Computed values

| crystal | space group | case | observed | method | remark | result |
|---|---|---|---|---|---|---|
| CuCr$_{2}$S$_{4}$ | Fd$\bar{3}$m | at 1.5 GPa | CuCr2S4 (spinel, Fd-3m) at ambient pressure: band gap = 0 eV (metallic, no gap) | DFT-HSE06 | - | computed band gap 0.00 eV |
| HfSiO$_{4}$ | Fmmm | - | - | revPBE | doubtful | hole conductivity effective mass (directional harmonic mean) 1.704 m₀ |
| Ge$_{3}$Si$_{3}$N$_{8}$ | C2 | +1.5% equibiaxial strain in (001) | - | DFT-PBEsol | - | a-axis lattice constant 9.506 angstrom; cell parameter along the b axis 6.737 angstrom; lattice constant c 6.599 angstrom; density 4.617 g/cm³; average nearest-neighbor distance 1.773 angstrom; shortest Si–neighbor distance in the first coordination shell 1.734 angstrom |
| hcp Pd | P6$_{3}$/mmc | -1% equibiaxial strain in (10$\bar{1}$0) | - | DFT-PBEsol | - | density of states within about 0.2 eV of the Fermi energy 2.353 states/eV per atom; strain energy 2.148 meV per atom; average in-plane stress (σ$_{xx}$ + σ$_{yy}$)/2 (tensile > 0) -2.189 GPa |
| delta-WN | P$\bar{6}$m2 | - | volume = 10.23 Å³/atom (diffraction) | SCAN | - | volume per atom 10.0 Å3/atom |
| Ni$_{5}$CuAl$_{6}$ | Cmmm | - | - | DFT-r2SCAN | - | density of states within about 0.4 eV of the Fermi energy 0.333 states/eV per atom |
| La$_{5}$Ge$_{3}$ | P6$_{3}$/mcm | - | - | DFT-PBE | - | density of states within about 0.4 eV of the Fermi energy 0.980 states/eV per atom |
| InAsS$_{2}$ | P$\bar{6}$m2 | lattice fixed to that of InSbS$_{2}$ | - | DFT-PBEsol | - | average nearest-neighbor distance 2.673 angstrom; mean distance between the arsenic site and the 6 closest atoms 2.625 angstrom |
| GeSb$_{2}$Te$_{4}$ | I$\bar{4}$m2 | - | - | PET-OMAD-S (machine-learned potential) | doubtful: it includes the strain energy of another functional's geometry | structural energy difference relative to the R3m form 107.1 meV per atom |
| MgZn3O4 | Pmm2 | +1.6% uniaxial strain along [100], other dimensions held | - | rigid-ion Morse (force field) | - | strain energy 1.969 meV per atom; σ (uniaxial, tension positive) 3.322 GPa |
| Ta$_{2}$MoCd | Fm$\bar{3}$m | - | - | PET-MAD-S 1.6 (machine-learned potential) | without LO-TO splitting | highest optical phonon frequency at Γ 192 cm^-1 |
| MgZnSe2 | P3m1 | - | - | PBEsol+U | - | softest optical mode frequency at q = 0 (negative if unstable) 50.87 cm^-1; orientationally averaged electronic relative permittivity ε$_{r}$,∞ 5.898; mean long-wavelength refractive index 2.429 |
| L12 ScIr$_{3}$ | Pm$\bar{3}$m | - | - | DFT-PBE | doubtful | Fermi-surface average of v$_{F}$ 3.994 10⁵ m/s |
| 2H-WSe$_{2}$ | P6$_{3}$/mmc | -1.2% equibiaxial strain in (0001) | unstrained WSe2 (P63/mmc): a = 3.289, c = 12.988 Å, density = 9.2 g/cm³ | PBE+D3(BJ) | - | a-axis lattice constant 3.240 angstrom; lattice constant c 12.85 angstrom; density 9.719 g/cm³; average nearest-neighbor distance 2.527 angstrom; shortest W–neighbor distance in the first coordination shell 2.527 angstrom; longest W bond length in the first coordination shell 2.527 angstrom |
| Sn$_{5}$MgO$_{6}$ | P4mm | - | - | PBE+D3(BJ) | - | volume per atom 17.3 Å3/atom |
| As | Cmce | - | volume = 22.43 Å³/atom (diffraction) | DFT (LDA) | - | volume per atom 21.0 Å3/atom |